DFT results

Crystal & Symmetry & Case & measured & Functional & Remark & Maximum zone-center phonon frequency (no LO-TO splitting) [1/cm] \\
\hline
SrTiO$_{3}$ & P4mm, no. 99 & - & SrTiO3 (cubic perovskite, Pm-3m): highest zone-centre phonon = 546 cm⁻¹ (earlier experimental reports) & DFT (PBEsol) & without LO-TO splitting & 544 \\
graphite (C) & P6$_{3}$/mmc, no. 194 & (0001) in-plane biaxial strain of -1% & unstrained C (graphite, P63/mmc): highest zone-centre phonon = 1587 cm⁻¹ (single crystal, E1u mode, infrared-active) & optB88-vdW & without LO-TO splitting & 1637 \\
tetradymite-type Sb$_{2}$SeTe$_{2}$ & R$\bar{3}$m, no. 166 & - & highest zone-centre phonon = 168 cm⁻¹ (rhombohedral tetradymite-type, 300 K, polarised micro-Raman) & PBE+D3(BJ) & without LO-TO splitting & 179 \\
L12 Pt$_{3}$In & - & - & - & PET-OMat-S (machine-learned potential) & without LO-TO splitting & 175 \\
TaWN$_{2}$ & Pmm2, no. 25 & (010) in-plane biaxial strain of +3% & - & vdW-DF2 & without LO-TO splitting & 512 \\
Cd$_{3}$Zn$_{3}$S$_{4}$Se$_{2}$ & P3m1, no. 156 & - & - & PET-MAD-S 1.6 (machine-learned potential) & without LO-TO splitting & 336 \\
VSi$_{5}$C$_{6}$ & P$\bar{4}$m2, no. 115 & - & - & GFN1-xTB (tight binding) & without LO-TO splitting & 788 \\
SnSiO4 & Cmmm & - & - & DFT (PBE) & without LO-TO splitting & 807 \\
cubic CaVO3 & Pm-3m & - & - & DFT (PBEsol) & without LO-TO splitting & 636 \\
CaCd$_{2}$P$_{2}$ & P$\bar{3}$m1, no. 164 & - & - & DFT (PBE) & without LO-TO splitting & 242 \\
SrMgVO$_{4}$ & I4mm, no. 107 & - & - & PET-OMat-S (machine-learned potential) & doubtful: it relaxed to a cell whose proportions differ from the given one's by over 8%; without LO-TO splitting & 767 \\
Ge$_{3}$Si & P$\bar{4}$m2, no. 115 & (100) in-plane biaxial strain of -2% & - & rVV10 & without LO-TO splitting & 391 \\
NbSe$_{2}$ & - & 2D form, under an in-plane biaxial strain of -2.4% & - & SevenNet-0 (machine-learned potential) & without LO-TO splitting & 278 \\
In$_{3}$PSb$_{2}$ & I$\bar{4}$m2, no. 119 & (001) in-plane biaxial strain of +1% & - & PET-MAD-S 1.6 (machine-learned potential) & without LO-TO splitting & 270 \\
GaAlP$_{2}$ & P3m1, no. 156 & - & - & DFT (PBE) & without LO-TO splitting & 426 \\
BiSbSeTe$_{2}$ & R3m, no. 160 & - & - & PET-MAD-S 1.6+D3(BJ) (machine-learned potential) & without LO-TO splitting & 175 \\